Calculated properties

tetragonal Sr$_{2}$ON$_{2}$ [No. 141]; r²SCAN; volume per atom 16 Å³ per atom
monoclinic MgMo$_{3}$O$_{6}$ [No. 5]; r2SCAN+U; volume per atom 11 Å³ per atom
orthorhombic CuZn$_{3}$O$_{3}$ [No. 25]; r²SCAN; volume per atom 12 Å³ per atom
γ-Co$_{2}$SiO$_{4}$; r2SCAN+U; volume per atom 10 Å³ per atom [experimental value: Co2SiO4 (Pnma): volume 10.51 Å³/atom (2 K, diffraction)]
Mg4BeSi5F30 [P1]; r²SCAN; volume per atom 11 Å³ per atom
tetragonal BaLa$_{5}$Ga$_{3}$ [No. 139]; r²SCAN; volume per atom 33 Å³ per atom
monoclinic YMoSbO$_{7}$ [No. 14]; r2SCAN+rVV10; volume per atom 12 Å³ per atom
monoclinic Y$_{3}$MnO$_{6}$ [No. 13]; r2SCAN+U; volume per atom 13 Å³ per atom
tetragonal HfGa [No. 123], nonmagnetic calculation; r²SCAN; volume per atom 18 Å³ per atom [experimental value: HfGa (Pbcm): volume 18.35 Å³/atom (diffraction)]
orthorhombic WCuSi [No. 62]; r²SCAN; volume per atom 13 Å³ per atom
YPdRuO5 [Pbam]; r²SCAN; volume per atom 12 Å³ per atom
trigonal Al$_{4}$GeC$_{2}$ [No. 164]; r²SCAN; volume per atom 14 Å³ per atom
hexagonal ScGaO$_{3}$ [No. 194], nonmagnetic calculation; r²SCAN; volume per atom 11 Å³ per atom
monoclinic Sr$_{2}$AlIrS$_{5}$ [No. 13]; r²SCAN; volume per atom 24 Å³ per atom
hexagonal Ba$_{3}$Cu$_{2}$Ga [No. 193]; r²SCAN; volume per atom 38 Å³ per atom
monoclinic CuHg$_{2}$NiO$_{4}$ [No. 13]; r²SCAN; volume per atom 13 Å³ per atom
monoclinic Hf$_{3}$In$_{2}$Ga [No. 4]; r²SCAN; volume per atom 21 Å³ per atom
Fe5Co3Ni2 [P4/mmm]; r²SCAN; volume per atom 11 Å³ per atom
monoclinic Fe$_{4}$VSe$_{5}$ [No. 11]; r2SCAN+rVV10; volume per atom 20 Å³ per atom
MgW2O6 [C2/m]; r2SCAN+U; volume per atom 12 Å³ per atom
triclinic Y$_{2}$PtP$_{2}$S [No. 1]; r2SCAN+rVV10; volume per atom 22 Å³ per atom
triclinic C$_{30}$H$_{10}$O$_{2}$N$_{10}$S$_{12}$ [No. 2]; HSE06+D3; volume per atom 13 Å³ per atom
triclinic CaLa$_{2}$IrO$_{6}$ [No. 2]; r²SCAN; volume per atom 14 Å³ per atom
monoclinic Cu$_{2}$SnPS$_{4}$F [No. 5]; r2SCAN+rVV10; volume per atom 19 Å³ per atom